Computed values

zinc blende gallium phosphide, -2% biaxial strain parallel to (110)
functional: PBEsol
density: 4.286 g/cm3
mean nearest-neighbor separation: 2.322 Å
shortest Ga nearest-neighbour distance: 2.322 Å
maximum distance from Ga to its first-shell neighbors: 2.342 Å
lattice strain perpendicular to the (110) planes: 1.198 %
experiment: unstrained GaP (F-43m): density = 4.13 g/cm³ (theoretical density)

Fe3AlH (space group Pm-3m)
functional: PBEsol
density: 6.753 g/cm3
mean nearest-neighbor separation: 1.969 Å
cell parameter a: 3.636 Å
average distance from the H site to its 6 nearest neighbors: 1.818 Å

cubic cadmium selenide (space group F-43m), -1% biaxial strain parallel to (001)
functional: PBEsol
density: 5.663 g/cm3
mean nearest-neighbor separation: 2.632 Å
shortest Se nearest-neighbour distance: 2.632 Å
maximum distance from Se to its first-shell neighbors: 2.632 Å
lattice strain perpendicular to the (001) planes: 1.428 %
experiment: unstrained CdSe (zincblende, F-43m): density = 5.74 g/cm³ (300 K)

TaPO (space group C2/m)
functional: PBEsol
density: 6.637 g/cm3
mean nearest-neighbor separation: 2.071 Å
cell parameter a: 17.35 Å
cell length b: 3.829 Å
cell length c: 7.410 Å
β (conventional cell): 112.1 degrees

Be7HgTe8 (space group Pm)
functional: r2SCAN
density: 5.516 g/cm3
mean nearest-neighbor separation: 2.466 Å
cell parameter a: 7.093 Å
cell length b: 4.071 Å
cell length c: 13.59 Å
β (conventional cell): 99.83 degrees

Fe2Sb (space group P4/nmm)
functional: PBE
remark: not the ground state; doubtful
density: 8.267 g/cm3
mean nearest-neighbor separation: 2.602 Å
Fe-site bond distance averaged over the first neighbor shell: 2.657 Å

ReSnS2Se2 (space group P2/m)
functional: rev-vdW-DF2
density: 6.777 g/cm3
mean nearest-neighbor separation: 2.478 Å
cell parameter a: 5.677 Å
cell length b: 3.319 Å
cell length c: 6.885 Å
β (conventional cell): 95.45 degrees

Sn2S2SeTe (space group P3m1), P3m1 atomic arrangement with 20% mixed pairs
functional: PBE+D3(BJ)
density: 5.588 g/cm3
mean nearest-neighbor separation: 2.698 Å
cell parameter a: 3.797 Å
cell length c: 24.19 Å

SnHfPb2O6 (space group P4/mmm)
functional: PBE
density: 9.441 g/cm3
mean nearest-neighbor separation: 2.232 Å
cell parameter a: 4.154 Å
cell length c: 8.232 Å
average distance from the Pb site to its 12 nearest neighbors: 2.928 Å

GePb2C2Sn (space group P3m1)
functional: LDA
density: 8.515 g/cm3
mean nearest-neighbor separation: 2.289 Å
cell parameter a: 3.507 Å
cell length c: 11.53 Å
Pb-site bond distance averaged over the first neighbor shell: 2.239 Å

indium niobate (space group Cmmm)
functional: PBE
density: 5.924 g/cm3
mean nearest-neighbor separation: 2.018 Å
cell parameter a: 6.813 Å
cell length b: 7.079 Å
cell length c: 3.158 Å
average distance from the Nb site to its 6 nearest neighbors: 2.010 Å

VTaSi4 (space group P6222)
functional: LDA
density: 7.210 g/cm3
mean nearest-neighbor separation: 2.509 Å
cell parameter a: 4.628 Å
cell length c: 12.82 Å

PbZnS2 (space group R-3m)
functional: rev-vdW-DF2
density: 5.488 g/cm3
mean nearest-neighbor separation: 2.510 Å
cell parameter a: 3.929 Å
cell length c: 45.73 Å
S-site bond distance averaged over the first neighbor shell: 2.962 Å

Sn5CaBa4O15 (space group P4/mmm)
functional: r2SCAN
density: 6.793 g/cm3
mean nearest-neighbor separation: 2.218 Å
cell parameter a: 4.113 Å
cell length c: 20.56 Å
average distance from the Ca site to its 12 nearest neighbors: 2.853 Å

VK2CS (space group P-6m2)
functional: PBE
density: 2.489 g/cm3
mean nearest-neighbor separation: 2.579 Å
cell parameter a: 3.506 Å
cell length c: 10.86 Å
average distance from the K site to its 4 nearest neighbors: 3.033 Å

NbGaC2 (space group P63mc)
functional: PBEsol
density: 5.910 g/cm3
mean nearest-neighbor separation: 2.023 Å
cell parameter a: 3.437 Å
cell length c: 10.25 Å
average distance from the Nb site to its 4 nearest neighbors: 2.041 Å

AgBiO2 (space group R-3m)
functional: PBEsol
density: 7.984 g/cm3
mean nearest-neighbor separation: 2.121 Å
cell parameter a: 3.645 Å
cell length c: 18.92 Å
shortest distance between bismuth and a neighbouring atom: 2.384 Å

NbRh3 (space group Pm-3m)
functional: PBE
density: 11.33 g/cm3
mean nearest-neighbor separation: 2.751 Å
cell parameter a: 3.890 Å
average distance from the Rh site to its 12 nearest neighbors: 2.751 Å
experiment: a = 3.865 Å (L1_2)

PtPd2NiSi4 (space group Pm)
functional: PBEsol
density: 8.603 g/cm3
mean nearest-neighbor separation: 2.372 Å
cell parameter a: 5.454 Å
cell length b: 3.471 Å
cell length c: 5.903 Å
β (conventional cell): 90.26 degrees

NaSb (space group P4/mmm)
functional: PBEsol
density: 4.789 g/cm3
mean nearest-neighbor separation: 3.233 Å
cell parameter a: 3.233 Å
cell length c: 4.803 Å
average distance from the Sb site to its 12 nearest neighbors: 3.288 Å
experiment: NaSb (monoclinic, P21/c): density = 4.03 g/cm³ (calculated from crystal structure)

wurtzite InSb (space group P63mc)
functional: PBEsol
density: 5.668 g/cm3
mean nearest-neighbor separation: 2.821 Å
cell parameter a: 4.599 Å
cell length c: 7.567 Å
shortest distance between indium and a neighbouring atom: 2.821 Å
experiment: InSb (P63mc): a = 4.571, c = 7.522 Å (nanostructure, X-ray diffraction); InSb (cubic -43m, F-43m): density = 5770 kg/m³

B2 FeCo
functional: PBEsol
density: 8.591 g/cm3
mean nearest-neighbor separation: 2.433 Å
cell parameter a: 2.810 Å
shortest distance between cobalt and a neighbouring atom: 2.433 Å
experiment: density = 8.2 g/cm³ (wairauite), a = 2.85 Å (simple cubic)

KSe3Cl (space group R3m)
functional: PBEsol
density: 3.380 g/cm3
mean nearest-neighbor separation: 2.631 Å
cell parameter a: 7.439 Å
cell length c: 9.578 Å
Se-site bond distance averaged over the first neighbor shell: 2.422 Å

B2 MnNi (space group Pm-3m)
functional: PBEsol
density: 7.981 g/cm3
mean nearest-neighbor separation: 2.486 Å
cell parameter a: 2.870 Å
average distance from the Mn site to its 12 nearest neighbors: 2.614 Å
experiment: a = 2.98 Å (diffraction)

Mn3CrAgO8 (space group C2/m)
functional: PBEsol
density: 4.754 g/cm3
mean nearest-neighbor separation: 1.934 Å
cell parameter a: 9.754 Å
cell length b: 5.713 Å
cell length c: 5.712 Å
β (conventional cell): 96.60 degrees

GeScInTe4 (space group I-4m2)
functional: PBEsol
density: 6.094 g/cm3
mean nearest-neighbor separation: 2.904 Å
cell parameter a: 5.839 Å
cell length c: 11.87 Å
average distance from the Sc site to its 6 nearest neighbors: 2.919 Å

pyrite-type germanium dioxide
functional: PBE
density: 6.416 g/cm3
mean nearest-neighbor separation: 1.948 Å
cell parameter a: 4.767 Å
shortest distance between germanium and a neighbouring atom: 1.948 Å
experiment: GeO2 (tetragonal, P42/mnm): density = 6.24 g/cm³

Fe6TiSi6 (space group P6/mmm)
functional: PBE
density: 5.802 g/cm3
mean nearest-neighbor separation: 2.410 Å
cell parameter a: 4.859 Å
cell length c: 7.717 Å
average distance from the Ti site to its 20 nearest neighbors: 2.964 Å

Zn2PbGe2 (space group I4/mmm)
functional: r2SCAN
density: 7.918 g/cm3
mean nearest-neighbor separation: 2.705 Å
cell parameter a: 4.364 Å
cell length c: 10.64 Å
average distance from the Pb site to its 16 nearest neighbors: 3.385 Å

Al4P2AsSb (space group Pmm2)
functional: PBE
density: 3.224 g/cm3
mean nearest-neighbor separation: 2.461 Å
cell parameter a: 4.058 Å
cell length b: 4.059 Å
cell length c: 11.46 Å
average distance from the Al site to its 4 nearest neighbors: 2.486 Å

D022 Ni3Nb
functional: PBE
density: 9.019 g/cm3
mean nearest-neighbor separation: 2.571 Å
cell parameter a: 3.636 Å
cell length c: 7.490 Å
average distance from the Ni site to its 12 nearest neighbors: 2.597 Å
experiment: a = 3.624, c = 7.406 Å (γ'' (body-centred tetragonal))

ZrSi3C4 (space group P3m1)
functional: PBEsol
density: 3.963 g/cm3
mean nearest-neighbor separation: 1.938 Å
cell parameter a: 3.179 Å
cell length c: 21.40 Å
average distance from the Zr site to its 4 nearest neighbors: 2.114 Å